Simulation summary

InFe$_{6}$Ge in P4/mmm was studied in PBEsol, where its mean atomic volume equals 12.4 Å³ per atom.

Within MACE-MPA-0 (machine-learned potential), NbTiSi$_{4}$ in F222 (-1.2% [010] uniaxial strain) is found to have a mean atomic volume of 14.4 Å³ per atom.

Experimentally, Co3HfB2 (P6/mmm) has a volume of 10.27 Å³/atom (diffraction). Within OFR2, Co$_{3}$HfB$_{2}$ in P6/mmm is found to have a mean atomic volume of 9.9 Å³ per atom.

Within SevenNet-l3i5 (machine-learned potential), BaSrCa2Se8 in P422, tetragonal is found to have a mean atomic volume of 27.4 Å³ per atom.

Within rev-vdW-DF2, Ni$_{2}$Ru$_{3}$Mo in Amm2 (+1% [100] uniaxial strain) is found to have a mean atomic volume of 13.2 Å³ per atom.

Within PBEsol, Ni$_{2}$Ca$_{2}$O$_{5}$ in P4/mmm is found to have a mean atomic volume of 11.0 Å³ per atom.

Measurements on C6H10O3 (P32) at ambient pressure find a volume of 8.81 Å³/atom (180 K, diffraction). C$_{6}$H$_{10}$O$_{3}$ in P3$_{2}$ (at a pressure of 2 GPa) was studied in HSE06+D3(BJ), where its mean atomic volume equals 7.6 Å³ per atom.

Within PET-MAD-S 1.6 (machine-learned potential), Mo$_{4}$WGe$_{3}$ in I4/mcm is found to have a mean atomic volume of 15.1 Å³ per atom.

Within r2SCAN, Nb$_{3}$TaGa$_{4}$O$_{16}$ in C2 (-2.4% [001] uniaxial strain) is found to have a mean atomic volume of 10.5 Å³ per atom.

Within PET-MAD-S 1.6+D3(BJ) (machine-learned potential), Pt$_{2}$ZrSe$_{6}$ in C2/m (+2.4% equibiaxial strain in (001)) is found to have a mean atomic volume of 22.9 Å³ per atom.

CdBaNaSb in P4/nmm was studied in PBEsol, where its mean atomic volume equals 31.3 Å³ per atom.

When unstrained SnS (Pnma) is measured, the volume is 24.19 Å³/atom (diffraction). tin(II) sulfide (SnS) in P2$_{1}$/m (-1.5% equibiaxial strain in (010)) was studied in PBEsol, where its mean atomic volume equals 22.5 Å³ per atom.

CuPt$_{6}$Zr in P4/mmm (at a pressure of 4 GPa) was studied in PBEsol, where its mean atomic volume equals 14.8 Å³ per atom.

Al$_{3}$RhHg$_{2}$ in R-3m (at a pressure of 10 GPa) was studied in HSE06, where its mean atomic volume equals 16.1 Å³ per atom.

Experiment gives USb (Fm-3m) a volume of 29.66 Å³/atom (diffraction). USb in Pm-3m was studied in PBEsol, where its mean atomic volume equals 24.6 Å³ per atom.

Within r²SCAN+rVV10, CH$_{8}$N$_{4}$O$_{4}$S in P-1 (at a pressure of 1.5 GPa) is found to have a mean atomic volume of 7.9 Å³ per atom.

MnGa4 in Im-3m (+1% biaxial strain in the (110) plane) was studied in PBEsol (remark: not the ground state), where its mean atomic volume equals 17.0 Å³ per atom.

MgCa$_{3}$Ge$_{6}$ in Pm was studied in HSE06, where its mean atomic volume equals 26.7 Å³ per atom.

In the lab, PbTiO3 (P4mm) shows a volume of 12.62 Å³/atom (298 K, diffraction). tetragonal lead titanium oxide was studied in r2SCAN, where its mean atomic volume equals 13.2 Å³ per atom.

BiIn$_{2}$Se in R-3m was studied in rMS-RPBEl, where its mean atomic volume equals 28.1 Å³ per atom.

Within PET-OMat-S (machine-learned potential), Pd$_{4}$Ni$_{2}$Co$_{6}$Fe$_{3}$ in P1 is found to have a mean atomic volume of 12.4 Å³ per atom.

Within PBEsol, Mn2Fe3Ni2 in I4mm (-2% biaxial strain in the (110) plane) (remark: doubtful) is found to have a mean atomic volume of 10.2 Å³ per atom.

Within r2SCAN, HfCaN$_{2}$ in I4$_{1}$/amd is found to have a mean atomic volume of 12.9 Å³ per atom.

Within r²SCAN+D3(BJ), Pt$_{2}$TiS$_{2}$Se$_{4}$ in P-3m1 is found to have a mean atomic volume of 20.9 Å³ per atom.

In experiments on C7H3F2N (P21/m) at ambient pressure, the volume is 11.80 Å³/atom (172 K, diffraction). Within rVV10, C$_{7}$H$_{3}$F$_{2}$N in P2$_{1}$/m (at a pressure of 6 GPa) is found to have a mean atomic volume of 9.0 Å³ per atom.

Within PBEsol, HfCs$_{2}$Br$_{5}$I in I4mm (-2% equibiaxial strain in (110)) is found to have a mean atomic volume of 35.6 Å³ per atom.

Sc3Hf2ZrRu3Ir3 in Imm2 was studied in MACE-MPA-0 (machine-learned potential), where its mean atomic volume equals 17.0 Å³ per atom.

Within PET-MAD-S 1.6 (machine-learned potential), CdZnZr$_{4}$C$_{2}$ in P-6m2 is found to have a mean atomic volume of 17.6 Å³ per atom.

lutetium(III) chloride (LuCl$_{3}$) in Pmmn was studied in MACE-MPA-0+D3(BJ) (machine-learned potential), where its mean atomic volume equals 26.0 Å³ per atom.

Nb2Cu in P63/mmc (at 20 GPa) was studied in mBEEF, where its mean atomic volume equals 14.3 Å³ per atom.

Within HSE06, Sr$_{2}$OTe in P4/nmm (at a pressure of 4 GPa) is found to have a mean atomic volume of 25.4 Å³ per atom.

V$_{2}$TiCN$_{2}$ in I4/mmm was studied in PBEsol, where its mean atomic volume equals 8.9 Å³ per atom.